Computed values

crystal; space group; case; method; remark; result; observed
Hf5Pt4Au; P4/mmm; on the lattice of Ti5Pt4Au; HLE17; -; DOS within ~0.2 eV of E_F 0.729 states/eV per atom; -
H-type La2Si2O7; P-1; +0.75% uniaxial strain along [010]; AM05; -; calculated min. direct gap 4.724 eV; -
Ca2ScSbO6; Fm-3m; -; DD-RSH-CAM; -; calculated min. direct gap 6.808 eV; -
monoclinic Y2ZnHfO6; C2/m, No. 12; -; DFT (PBEsol); -; formation energy -3.15 eV per atom; -
trigonal Zr4S2Se5Te; P3m1, No. 156; -1.5% isotropic strain within the (0001) plane; rev-vdW-DF2; -; mean atomic volume 24.4 Å³ per atom; -
orthorhombic InNbBr5; Imma, No. 74; -; PET-MAD-S 1.6 (machine-learned potential); -; mean atomic volume 38.1 Å³ per atom; -
rhombohedral HfZr2S3Se3; R3, No. 146; -; B3LYP; -; "strong-absorption edge at α = 10 × 10⁴ cm⁻¹ 2.611 eV; reflectance (589 nm) 29.45 %; index of refraction at 589 nm 3.373; k at 589 nm 0.000; index of refraction at 193 nm 2.540; k at 193 nm 1.750"; -
trigonal Cs2LiCrH6; P-3m1, No. 164; -; DFT (PBEsol); -; "D_calc 3.374 g/cm^3; nearest-neighbor distance averaged over all atoms 2.035 Å; a-axis lattice constant 6.146 Å; c 4.976 Å; mean distance between the cesium site and the 18 closest atoms 3.392 Å"; -
C16H8N2; P-1; -; HSE06+D3; -; mean atomic volume 10.5 Å³ per atom; volume 10.40 Å³/atom (293 K, diffraction)
monoclinic lanthanum hafnate; C2/m, No. 12; -; HSE06+BSE; -; refractive index at 589 nm including excitonic effects 1.954; -
tungsten disulfide; -; 2D sheet, strained -0.5% along both in-plane axes; PET-OMat-S (machine-learned potential); without LO-TO splitting; highest Γ-point phonon frequency 428 1/cm; -
C2Cl4N3P; Cmcm; -0.75% biaxial strain in the (010) plane; r2SCAN+D3(BJ); -; "E_strained − E_unstrained 0.130 meV atom⁻¹; direction-averaged in-plane stress σ_ip (positive for tension) -0.162 GPa"; -